layered Li2MnO3 (C2/m), +1.5% uniaxial strain along [100], other dimensions held by DFT (PBEsol) (remark: not the ground state) => theoretical band-gap energy 1.46 eV; vs lab value: unstrained Li2MnO3 (C2/m): band gap = 2.17 eV (powder, diffuse reflectance)
tetragonal Ca2BiTaO6 (I4/m, no. 87), pressure: 2 GPa by HSE06@PBE => theoretical band-gap energy 3.57 eV
trigonal Ga2AlBN4 (P3m1, no. 156) by DFT (PBEsol) => theoretical band-gap energy 3.00 eV
tetragonal LaOBiS2 by vdW-DF-cx => theoretical band-gap energy 0.69 eV; vs lab value: optical gap = 1.0 eV (from a Tauc plot that assumes a direct transition, at an unstated temperature, by diffuse reflectance, on a powder)
hexagonal LaBr3 (P63/m), -2.4% biaxial strain in the (0001) plane by PBEsol+SOC => theoretical band-gap energy 3.03 eV; vs lab value: unstrained LaBr3 (P63/m): band gap = 5.9 eV
monoclinic Al5BN3P3 (Cm, no. 8), pressure: 6 GPa by DFT (PBE) => theoretical band-gap energy 0.00 eV
trigonal GaAlBN3 (P3m1, no. 156), pressure: 3 GPa by HSE06@PBE => theoretical band-gap energy 4.69 eV
monoclinic CdZnP2S6 (C2, no. 5), +2% equibiaxial strain in (001) by HSE06@PBE => theoretical band-gap energy 2.80 eV
HfPtS4 (P2/m) by revTPSS => theoretical band-gap energy 0.70 eV
monoclinic ordered GaSe0.875S0.125 (Cm, no. 8) by HSE06 hybrid DFT => theoretical band-gap energy 1.73 eV
cubic SrBF4I (F-43m, no. 216) by DFT (PBE) => theoretical band-gap energy 4.43 eV
LaMnSi (P4/nmm), no spin by DFT (PBE) => theoretical band-gap energy 0.00 eV
InGaO3 (R3c), -0.8% biaxial strain in the (0001) plane by PBE0 => theoretical band-gap energy 4.20 eV; vs lab value: unstrained InGaO3 (β-Ga2O3 type, C2/m): band gap = 3.3 eV (approximate)
LaYAl2O6 (I-42m) by HSE06@PBE => theoretical band-gap energy 5.42 eV
3C-silicon carbide (F-43m, no. 216) by PW91 => theoretical band-gap energy 1.40 eV; vs lab value: band gap = 2.2 eV (β (cubic, diamond-type))
tetragonal BaCuPbO4 (I4mm, no. 107), at the lattice parameters of SrCuPbO4 by DFT (PBEsol) => theoretical band-gap energy 0.00 eV
LiNbS3 (C2/m) by DFT (PBEsol) => theoretical band-gap energy 0.39 eV
rhombohedral ordered AlP0.5As0.5 (R3m, no. 160), -1% [1-100] uniaxial strain by GW (G0W0@PBE) => theoretical band-gap energy 1.94 eV
orthorhombic MnNi2Ge2 (Cmcm, no. 63), shear strain of +5.4% between the [010] and [100] directions by DFT (PBE) => theoretical band-gap energy 0.00 eV
AlBN2 (P3m1), -1.2% biaxial strain in the (0001) plane by HSE06@PBE => theoretical band-gap energy 5.37 eV
trigonal Hg3S2Te (P3m1, no. 156) by optB86b-vdW => theoretical band-gap energy 0.00 eV
monoclinic YGa2AlO6 (Cm, no. 8), at the lattice parameters of InGa2AlO6 by HSE06 hybrid DFT => theoretical band-gap energy 5.03 eV
Sn3SiO8 (Pmmm), +2% biaxial strain in the (010) plane by DFT (PBE) => theoretical band-gap energy 0.46 eV
trigonal CaH2O2 (P-3m1, no. 164), (0001) plane strained biaxially by +1.5%, remaining dimensions unchanged by PBE0 => theoretical band-gap energy 6.60 eV
Hf3ZrO8 (Amm2), +1% uniaxial strain along [001] by HSE06@PBE => theoretical band-gap energy 6.43 eV
tetragonal LaLuNb2O8 (I-4, no. 82) by mBJ => theoretical band-gap energy 4.75 eV
scheelite rubidium perrhenate by HSE06@PBE => theoretical band-gap energy 5.99 eV
zinc-blende indium phosphide (F-43m, no. 216), +2% [111] uniaxial strain by HSE06 hybrid DFT => theoretical band-gap energy 1.15 eV; vs lab value: unstrained InP (F-43m): band gap = 1.3 eV (300 K)
rhombohedral Cd2Zn5S6Se (R3m, no. 160) by DFT (PBE) => theoretical band-gap energy 0.68 eV
tetragonal VTi2MoSi8 (P4/mmm, no. 123) by DFT-LDA => theoretical band-gap energy 0.00 eV
tin diselenide, 2D slab, at the lattice parameters of SnS2 by HSE06 hybrid DFT => theoretical band-gap energy 1.19 eV
rhombohedral Al2RuFeO6 (R3, no. 146), +1.5% equibiaxial strain in (0001) by DFT (PBEsol) (remark: doubtful) => theoretical band-gap energy 0.00 eV